Simulation summary

Calculations on Er-211 (Er-211) with r²SCAN0 (remark: 4f levels left out) yield a computed smallest direct band-gap energy Eg,dir of 5.27 eV.

With HSE, we obtain for tetragonal CZGeSe (No. 82) (on the r2SCAN structure) a computed smallest direct band-gap energy Eg,dir of 1.05 eV. As measured, Cu2ZnGeSe4 (I-4) has a band gap of 1.38 eV (powder, diffuse reflectance).

Calculations on orthorhombic lithium gallium diselenide (No. 33) with GGA-PBEsol yield a computed smallest direct band-gap energy Eg,dir of 2.13 eV. Experimentally, LiGaSe2 (Pna21) has a band gap of 3.66 eV (at 80 K, from the optical absorption edge, on a single crystal).

With vdW-DF-cx, we obtain for rhodochrosite (manganous carbonate) a computed smallest direct band-gap energy Eg,dir of 2.30 eV.

Calculations on rhombohedral KBOC (No. 160) with PBE0 yield a computed smallest direct band-gap energy Eg,dir of 7.67 eV.

With revPBE+D3, we obtain for wurtzite zinc monosulfide (No. 186) a computed smallest direct band-gap energy Eg,dir of 2.42 eV. In the lab, it shows a band gap of 3.91 eV (2H, 2 K, gap at Gamma).

Calculations on cubic caesium silver bismuth bromide (No. 225) (on the r2SCAN+rVV10 structure) with G0W0@r²SCAN yield a computed smallest direct band-gap energy Eg,dir of 3.87 eV. As measured, Cs2AgBiBr6 (Fm-3m) has a smallest direct gap of 2.5 eV (film, optical absorption).

Calculations on SbSeI (Pnma) with r²SCANh yield a computed smallest direct band-gap energy Eg,dir of 2.20 eV.